Computed values

Ti2WIn (P4/mmm) was studied in r²SCAN, where its lowest zone-center optical phonon frequency (negative if imaginary) equals 122.1 1/cm.

Y$_3$ZnHgIn (I4/mmm, No. 139) was studied in GGA-PBEsol, where its formation energy equals -0.50 eV per atom.

ordered Na$_{0.5}$Li$_{1.5}$O (P$\bar{4}$m2, No. 115) was studied in GGA-PBEsol, where its effective mass of electrons equals 0.55 m₀.

N$_2$SeS$_2$O$_2$ (C2/c, No. 15) was studied in DD-RSH-CAM, where its calculated lowest direct bandgap equals 3.477 eV.

Within GGA-PBEsol, MgTiRhAl (F-43m) (remark: without LO-TO splitting) is found to have a maximum zone-center phonon frequency (no LO-TO splitting) of 367 1/cm.

Within r²SCAN+D3(BJ)-ATM, La3Y3Bi3TeSe2 (Cm) is found to have a D(E) averaged from about 0.4 eV below to about 0.4 eV above E$_F$ of 0.449 states/eV per atom and a mixing enthalpy with respect to R3m LaYBiTe and R3m LaYBiSe of 7.935 meV/atom.

MgHg4STe4 (Imm2) was studied in SOGGA, where its cell volume per atom equals 31.6 Å³ per atom.

LaAg$_3$Al (Cm, No. 8) was studied in HSE, where its cell volume per atom equals 21.8 Å³ per atom.

Within r²SCAN, Ga$_7$P$_2$As$_2$Sb$_3$ (I$\bar{4}$m2, No. 119) (remark: without LO-TO splitting) is found to have a maximum zone-center phonon frequency (no LO-TO splitting) of 342 1/cm.

Pt$_5$GeSi$_3$ (Amm2, No. 38) (in the Pt$_5$PdSi$_3$ lattice) was studied in GGA-PBEsol, where its D(E) averaged from about 0.2 eV below to about 0.2 eV above E$_F$ equals 0.373 states/eV per atom.

Within GGA-PBEsol, ordered In$_{0.5}$Al$_{0.5}$N (P3m1, No. 156) (uniaxial strain ∥ [0001]: +1.5%, transverse dimensions constant) is found to have a calculated lowest direct bandgap of 0.529 eV. In experiments on In0.5Al0.5N (alloy, wurtzite, P63mc), the optical gap is 2.56 eV (film, sputtered on sapphire, degenerate n-type 10^20-10^21 cm-3, Burstein-Moss shifted).

Within PET-OMat-S (machine-learned potential), K$_2$GaO$_2$F (P$\bar{3}$m1, No. 164) is found to have a bulk elastic modulus of 77 GPa.

ordered BaZn$_{0.75}$Hg$_{0.25}$As (P1, No. 1) was studied in GGA-PBEsol, where its cell volume per atom equals 28.0 Å³ per atom.

Within GGA-PBEsol, MgCdIn (F-43m) is found to have a D(E) averaged from about 0.4 eV below to about 0.4 eV above E$_F$ of 0.373 states/eV per atom and a Γ-point frequency of the computational cell's topmost phonon branch of 192.8 1/cm.

AsOCl (P4/nmm, No. 129) was studied in SevenNet-0+D3(BJ) (machine-learned potential), where its bulk elastic modulus equals 39 GPa.

V$_2$MoO$_8$ (Cmm2, No. 35) was studied in HSE, where its calculated VBM–CBM gap equals 2.23 eV.

2H-SiC (P63mc) was studied in r²SCAN, where its lowest zone-center optical phonon frequency (negative if imaginary) equals 271.4 1/cm, its directionally averaged lattice thermal conductivity κ$_L$ at 300 K equals 468.1 W m⁻¹ K⁻¹, its lattice thermal conductivity perpendicular to the c axis at 300 K equals 486.5 W m⁻¹ K⁻¹, its lattice thermal conductivity in the c direction at 300 K equals 431.3 W m⁻¹ K⁻¹ and its mean κ$_{lat}$ of the monoisotopic crystal at T = 300 K equals 529.5 W m⁻¹ K⁻¹. In the lab, SiC (4H, P63mc) shows a thermal conductivity of 4.9 W/(cm K) (298 K, high purity). In the lab, SiC (6H, P63mc) shows a thermal conductivity of 273 W/(m K) (single crystal, along c, 300 K, semi-insulating). In the lab, SiC (phase not stated) shows a thermal conductivity of 4.8 W/(cm K) (in the basal plane, 298 K, pure material, highest achieved).

Kr (Pm$\bar{3}$n, No. 223) (external pressure of 6 GPa) was studied in r²SCAN+D3(BJ) (remark: without LO-TO splitting), where its maximum zone-center phonon frequency (no LO-TO splitting) equals 186 1/cm.

Within GGA-PBEsol, tetragonal BaTiO$_3$ (P4mm, No. 99) (-2.4% biaxial strain parallel to (110)) is found to have a lowest zone-center optical phonon frequency (negative if imaginary) of -117.5 1/cm, an average ε$_∞$ of 6.531 and a long-wavelength index of refraction (isotropic average) of 2.556. In experiments on unstrained BaTiO3 (P4mm), the refractive index is 2.4 (average index). In experiments on unstrained BaTiO3 (tetragonal perovskite, P4mm), the electronic permittivity is 5.3 (single crystal, ellipsometry).

LaRu$_2$Zn$_2$C (P4/mmm, No. 123) was studied in GGA-PBEsol, where its formation energy equals -0.29 eV per atom.

Within r²SCAN, Sr$_3$AlO (Pm$\bar{3}$m, No. 221) is found to have a cell volume per atom of 27.6 Å³ per atom.

K$_2$InBiCl$_6$ (R3, No. 146) was studied in r²SCAN, where its lowest zone-center optical phonon frequency (negative if imaginary) equals 47.54 1/cm, its average ε$_∞$ equals 3.390 and its long-wavelength index of refraction (isotropic average) equals 1.841.

BiSbNb2O8 (I-4) was studied in GGA-PBEsol, where its average ε$_∞$ equals 7.122, its long-wavelength index of refraction (isotropic average) equals 2.669 and its refractive index difference n$_e$ − n$_o$ equals -0.200.

ordered Ge$_{0.25}$Sn$_{0.75}$Te$_{0.75}$Se$_{0.25}$ (Amm2, No. 38) was studied in HISS, where its calculated lowest direct bandgap equals 0.356 eV.